Computed values

formula  space group  case  theory  remark  result  measured
orthorhombic AlSbTe  Pnma  -  r²SCAN+rVV10  -  shear modulus of elasticity 19 GPa; modulus of elasticity in tension 46 GPa  -
orthorhombic KNd2CuS4  Cmcm  (130) facet  r2SCAN  -  surface energy γ 0.47 J m-2  -
Sc3GaO6  Ia-3  -  PBEsol  -  bulk modulus K 181 GPa  -
orthorhombic NaCuZrSe3  Pnma  -  HSE06  -  calculated energy gap 1.00 eV  optical gap = 1.0 eV (at an unstated temperature, by diffuse reflectance, on a powder)
Ba3Pd2Zn3  Cmcm  neutral Zn vacancy, Zn-rich  PBEsol  -  defect formation energy 0.63 eV  -
hexagonal Zr2Al3C4  P63/mmc  -  PBEsol  -  net magnetic moment μ 0.00 μB/atom  -
monoclinic ordered Hf0.5Ti0.5N  C2/m  -  r2SCAN  -  shear modulus of elasticity 171 GPa; modulus of elasticity in tension 424 GPa  -
BaLa2(Te3O8)(TeO3)2  C2/c  -  r²SCAN (on a learned potential's structures, which DFT didn't relax again where its forces were small, with any size correction from that potential's own relaxations)  here with no correction for the supercell's size  diffusion barrier of interstitial copper along the most favourable path 0.838 eV  -
tetragonal AgMg2GaS4  I-42m  -  HSE06  -  calculated lowest direct bandgap 3.33 eV; ρ 3.31 g/cm3; E_compound − E_competing phases 5 meV/atom  -
CuPt(CN)4  Cmcm  (001) surface  the study of adsorption in HSE06+D4 (starting from r²SCAN+rVV10's structures)  -  energy of adsorption of CO from the D4-corrected HSE06 hybrid functional -0.13 eV  -
Ba4O3  Pm-3m  (310) surface  r2SCAN  -  surface energy γ 0.37 J m-2  -
Ta5NbC6  C2/m  -  r²SCAN, from the Fermi surface  -  direction-averaged plasma frequency 7.12 eV  -
monoclinic Zr5N6  C2/m  -  RPBE  -  DFT-RPBE adsorption energy E_ads of H -0.214 eV  -
orthorhombic Sc5Sn2Bi2  Cmce  -  r²SCAN+rVV10, with faces that a learned potential relaxed and DFT didn't  -  nanoparticle formation energy ΔEf at a size of 5 nm, using slab models relaxed only with a machine-learned interatomic potential -0.605 eV/atom  -
211 MAX phase Ta2AlC  -  -  PBEsol  -  net magnetic moment μ 0.00 μB/atom  -
orthorhombic Zn2SiO4  Pbca  Na_Zn  r²SCAN, against HSE06's band edges  -  acceptor ionization energy 1.31 eV; min(ET − EV, EC − ET) for the deepest defect level 1.31 eV  -